Computed values

| crystal | symmetry | measured | method | result |
|---|---|---|---|---|
| Cu2SiS3 | C2 | Cu2SiS3 (Cc): band gap = 2.56 eV (powder); Cu2SiS3 (hexagonal (wurtzite), P63mc): density = 3.89 g/cm³ (X-ray density from lattice parameters) | DFT-HSE06 | calculated smallest direct gap 1.59 eV; density 3.88 g/cm3; ΔE vs. competing phases 37 meV per atom |
| ordered PbZr0.5Ti0.5O3 | I4mm, No. 107 | - | DFT-HSE06 | calculated smallest direct gap 3.87 eV |
| Ba2SrTeO6 | R-3, No. 148 | - | DFT-HSE06 | calculated smallest direct gap 5.41 eV; calculated band gap including spin-orbit coupling 5.29 eV |
| NaBaHfTaO6 | F-43m, No. 216 | - | DFT-HSE06 | calculated smallest direct gap 4.43 eV; density 7.59 g/cm3; ΔE vs. competing phases 11 meV per atom |
| Nb4XeF22 | P1 | - | DFT-HSE06 | calculated smallest direct gap 5.20 eV |
| GeWO4 | Cmmm, No. 65 | - | DFT-HSE06 | calculated smallest direct gap 1.56 eV; density 8.68 g/cm3; ΔE vs. competing phases 120 meV per atom |
| Pt2SnO6 | P-31m, No. 162 | - | r2SCAN+rVV10 | calculated smallest direct gap 2.08 eV |
| Ag12Re4O16Te3Se | R3, No. 146 | - | DFT-HSE06 | calculated smallest direct gap 2.11 eV; calculated band gap including spin-orbit coupling 1.91 eV |